Calculated properties

[PBEsol] B1 lanthanum arsenide, under uniaxial strain of -0.5% in the [111] direction: cell volume per atom = 28.5 Å3/atom [expt.: unstrained LaAs (Fm-3m): volume 28.72 Å³/atom (diffraction)]
[PBE] HZO in P2_1/c (remark: doubtful: it includes the strain energy of another functional's geometry): energy per atom referenced to the P21 structure = 32.76 meV per atom